Calculated properties

Compound; Space group; Case; Method; Volume [Å³ per atom]; observed
V2Se8I; I422; +0.75% uniaxial strain along [110]; PET-MAD-S 1.6 (machine-learned potential); 27.0; -
ordered Cd0.5Hg0.5Se0.5Te0.5; P3m1; -1% biaxial strain in the (0001) plane; PBE+D3(BJ); 32.0; -
ordered Ge1.5Si1.5N4; Cc; -; GGA-PBE; 11.7; -
YGaSc2Al2N6; C2; at 2 GPa; PET-OMat-S+D3(BJ) (machine-learned potential); 10.5; -
ordered Ba0.5Sr0.5TiO3; Amm2; at 6 GPa; GGA-PBEsol; 11.8; -
ZrVSe4; Pc; -; MACE-MPA-0 (machine-learned potential); 21.7; -
forsterite (Mg2SiO4); -; +0.8% uniaxial strain along [100]; rigid-ion Morse (force field); 10.6; unstrained Mg2SiO4 (Pnma): volume = 10.37 Å³/atom (295 K, diffraction)
TiIrSi4; R-3m; -; GGA-PBE; 15.9; -